When Sr$_2$ZnP$_2$ in No. 139 is calculated with PET-MAD-S 1.6 (machine-learned potential), the K$_0$ is 39 GPa. We ran PBEsol on α-Li$_2$O (under an applied pressure of 10 GPa) and found that its K$_0$ is 122 GPa. As measured, Li2O (Fm-3m) at ambient pressure has a bulk modulus of 82 GPa (300 K, from elastic constants by inelastic neutron scattering). When WTiC2 in Pmm2 is calculated with PET-MAD-S 1.6 (machine-learned potential), the K$_0$ is 274 GPa. When Sr2PdSe3 in Immm is calculated with SevenNet-l3i5 (machine-learned potential), the K$_0$ is 45 GPa.